Computed values

Pd4Au3 [R-3m] | DFT (r2SCAN) (remark: the magnetic order is undecided) | largest site-resolved magnetic moment 0.43 Bohr magnetons | μ_0M_s 0.14 T | absolute spin polarisation at the Fermi level 66 % | energy of the lowest non-ferromagnetic order relative to the ferromagnetic state 1 meV per magnetic atom
SrZrSe3 [Pnma] | HSE06+D3 | atomic volume 24.4 A^3/atom
Pt5Ge [C2/m] | DFT (r2SCAN) | net transport spin polarization along the majority-spin direction 0.00 % | smallest principal plasma frequency 3.43 eV | max. eigenvalue of the ωp tensor 5.73 eV | ρλ product 11.1 10⁻¹⁶ Ω m² | best-axis ρλ product 7.8 10⁻¹⁶ Ω m² | resistivity scaling figure of merit ρ0 × λ (worst axis) 17.5 10⁻¹⁶ Ω m²
GaGe3C3N [Pm] | hybrid DFT (HSE06) | calculated smallest valence-to-conduction band separation at the same k-point 3.52 eV | bandgap calculated with spin–orbit coupling (SOC) 2.87 eV
spinel magnesium chromite | r2SCAN+U+rVV10 | atomic volume 10.3 A^3/atom [measured: volume = 10.33 Å³/atom (diffraction)]
chalcopyrite zinc silicon diarsenide | r2SCAN+rVV10 | calculated Kane energy parameter of the lowest vertical band-to-band transition 0.00 eV
magnesium thioindate (MgIn2S4) [Fd-3m] | Boltzmann equation in r2SCAN+rVV10 | relative coherence contribution to the lattice thermal conductivity at 300 K (BTE, r2SCAN) 5.95 % | κL,max/κL,min at 300 K (r2SCAN, BTE) 1.00 | κ_lat along the lowest-conductivity axis (T = 300 K, BTE, r²SCAN) 7.02 W/mK | average frequency-normalised phonon linewidth at 300 K (Boltzmann transport, r2SCAN) 2.00 % | direction-averaged lattice contribution to the thermal conductivity at 300 K from Boltzmann transport theory at the r2SCAN level 7.02 W/mK | direction-averaged lattice thermal conductivity κL for 50 nm grains at 300 K from dispersion-corrected r2SCAN 2.5 W/mK
Tl2HfTe3 [P21/m], temperature: 600, bands: hse06, carriers: holes, doping: 19 | AMSET without the carriers' screening of phonons (r2SCAN's bands fitted to HSE06's, with spin-orbit coupling) | μp at 600 K from AMSET 35 cm²/(V s) | AMSET hole mobility along the second-best axis at 600 K 28 cm²/(V s) | ratio of POP to total scattering rate for holes in the pristine crystal at T = 600 K 97 % | inverse hole lifetime due to polar phonons in the impurity-free crystal at 600 K 139.6 per ps | μp from AMSET at 600 K and 10¹⁹ holes/cm³ 34 cm²/(V s) | AMSET electrical conductivity at 600 K for a hole concentration of 10¹⁹ cm⁻³ 62 S/cm